When Ag2LaLi [P4/mmm, tetragonal] is calculated with PW91, the mean atomic volume is 23.6 Å³ per atom.

We ran PBE+D3 on Ga2PN [Ima2, orthorhombic] (Ima2 ordering) (remark: doubtful: it includes the strain energy of another functional's geometry) and found that its enthalpy of formation is -0.25 eV atom⁻¹.

We ran optB86b-vdW on YHF [F-43m, cubic] and found that its mean atomic volume is 13.0 Å³ per atom.

We ran DFT-PBE on FeV [Cmmm, orthorhombic] and found that its electronic DOS in a window of about ±0.4 eV centered on the Fermi energy is 0.889 states/eV per atom and its maximum atom-resolved spin moment is 1.722 Bohr magnetons. In experiments on FeV (Pm-3m), the ordered moment is 0.91 μB (for Fe, ordered alloy, average Fe moment).

When MnCo7O12 [P-1] is calculated with DFT-r2SCAN, the maximum atom-resolved spin moment is 4.470 Bohr magnetons.

We ran SevenNet-0 (machine-learned potential) on C11b tungsten silicide (remark: without LO-TO splitting) and found that its maximum zone-center phonon frequency (no LO-TO splitting) is 339 cm^-1. When WSi2 (I4/mmm) is measured, the highest zone-centre phonon is 450 cm⁻¹ (film, Raman scattering).

We ran DFT-r2SCAN on ordered Sn0.125Si0.875 [Amm2, orthorhombic] and found that its mean atomic volume is 21.7 Å³ per atom.

When InBN2 [P3m1] is calculated with MACE-MPA-0 (machine-learned potential), the elastic constant C11 is 74.43 GPa, the elastic constant C12 is 314.0 GPa, the elastic constant C13 is 94.12 GPa, the elastic constant C33 is 473.1 GPa and the elastic constant C44 is 71.83 GPa.